Comparing methods with experiment: net moment

EuIn2P2 (P63/mmc)
- calculated, r²SCAN+rVV10: 1.4 μB/atom
- experiment: 1.408 μB (saturation moment per atom, hexagonal layered Zintl phase, single crystal, magnetization)
- experiment: 1.41 μB/atom (in a canted ferromagnet, from the saturation magnetisation, on a single crystal)

Ce2Ni7 (P63/mmc)
- calculated, DFT (r2SCAN): 0.046 μB/atom
- experiment: 0.0289 μB (saturation moment per atom)

Sr2FeMoO6 (I4/mmm)
- calculated, DFT (PBEsol): 0.4 μB/atom
- calculated, BEEF-vdW: 0.4 μB/atom
- calculated, DFT (r2SCAN): 0.4 μB/atom
- experiment: 0.38 μB/atom (give or take 0.1, with Fe on 4.7% of the Mo sites, at 5 K, by SQUID magnetometry, on a polycrystal)
- experiment: 0.3 μB (saturation moment per atom, double perovskite, polycrystal, reduced by Fe/Mo antisite disorder)

MgCu2-type YFe2
- calculated, DFT (PBE): 1.053 μB/atom
- calculated, DFT (LDA): 0.86 μB/atom
- calculated, vdW-DF3-opt2: 0.963 μB/atom
- calculated, HSE06+D3: 1.29 μB/atom
- calculated, BLYP: 1.11 μB/atom
- calculated, vdW-DF2: 1.087 μB/atom
- calculated, hybrid DFT (HSE06): 1.343 μB/atom
- calculated, PBE+D3: 0.977 μB/atom
- experiment: 0.9667 μB (saturation moment per atom, 4.2 K, saturation magnetization)
- experiment: 0.967 μB (saturation moment per atom, 0 K)
- experiment: 0.97 μB (saturation moment per atom)
- experiment: 0.9333 μB (saturation moment per atom)

LiMgPdSn-type MnFeCoGa
- calculated, DFT (PBEsol): 0.762 μB/atom
- calculated, WC: 0.762 μB/atom
- calculated, LAK: 1.821 μB/atom
- calculated, DFT (r2SCAN): 0 μB/atom
- calculated, OFR2: 1.209 μB/atom
- calculated, DFT (LDA): 0.765 μB/atom
- calculated, PBEsol+SOC: 0.761 μB/atom
- experiment: 0.8 μB (saturation moment per atom, 5 K, SQUID magnetometry)
- experiment: 0.8025 μB (saturation moment per atom, 5 K, SQUID magnetometry)

Tm (P63/mmc)
- calculated, DFT (r2SCAN): 1.095 μB/atom
- calculated, DFT (PBE): 1.034 μB/atom
- calculated, WC: 1.064 μB/atom
- experiment: 7.12 μB (saturation moment per atom, observed saturation moment)
- experiment: 7.14 μB (saturation moment per atom)
- experiment: 7 μB (saturation moment per atom, extrapolated to 0 K)
- experiment: 7.1 μB (saturation moment per atom, hcp)

L21 ScCo2Ga
- calculated, DFT (r2SCAN): 0 μB/atom
- experiment: 0.125 μB (saturation moment per atom, at 4.2 or 5 K)

MnGe (P213)
- calculated, AM05: 0.945 μB/atom
- calculated, hybrid DFT (HSE06): 1.361 μB/atom
- calculated, optB86b-vdW: 1.007 μB/atom
- calculated, DFT (PBE): 1.002 μB/atom
- calculated, DFT (PBEsol): 0.934 μB/atom
- calculated, HSE12s: 1.567 μB/atom
- calculated, N12: 0.744 μB/atom
- calculated, DFT (LDA): 0.994 μB/atom
- experiment: 0.95 μB (saturation moment per atom, B20, in a saturating field, 5 K, approximate; field-induced technical saturation above about 13 T, helimagnet, magnetization curves)

hcp Tb (P63/mmc)
- calculated, DFT (PBEsol): 5.947 μB/atom
- calculated, DFT (r2SCAN): 6.684 μB/atom
- calculated, DFT (LDA): 5.885 μB/atom
- experiment: 9.34 μB (saturation moment per atom, magnetization)
- experiment: 9.24 μB (saturation moment per atom, extrapolated to 0 K)

FeCo2Ge (Fm-3m)
- calculated, DFT (LDA): 1.248 μB/atom
- calculated, DFT (PBEsol): 1.329 μB/atom
- calculated, MS2: 1.473 μB/atom
- calculated, WC: 1.339 μB/atom
- calculated, BEEF-vdW: 1.362 μB/atom
- experiment: 1.43 μB (saturation moment per atom, L2_1)
- experiment: 1.385 μB (saturation moment per atom, full-Heusler)
- experiment: 1.42 μB (saturation moment per atom, polycrystal, saturation magnetisation at 5 K)
- experiment: 1.427 μB (saturation moment per atom, polycrystal, 1.8 K, VSM)

lutetium iron garnet (Lu3Fe5O12)
- calculated, r²SCAN+U: 0.25 μB/atom
- experiment: 0.254 μB (saturation moment per atom, garnet)

L21 Co2MnGe
- calculated, TASK: 1.302 μB/atom
- calculated, BEEF-vdW: 1.25 μB/atom
- calculated, r²SCAN+rVV10: 1.252 μB/atom
- calculated, DFT (LDA): 1.25 μB/atom
- calculated, DFT (r2SCAN): 1.255 μB/atom
- calculated, optB88-vdW+SOC: 1.249 μB/atom
- calculated, DFT (PBE): 1.25 μB/atom
- calculated, revPBE: 1.25 μB/atom
- experiment: 1.27 μB (saturation moment per atom, low temperature compared to Tc, SQUID magnetometry)
- experiment: 1.245 μB (saturation moment per atom, 5 K, SQUID magnetometry)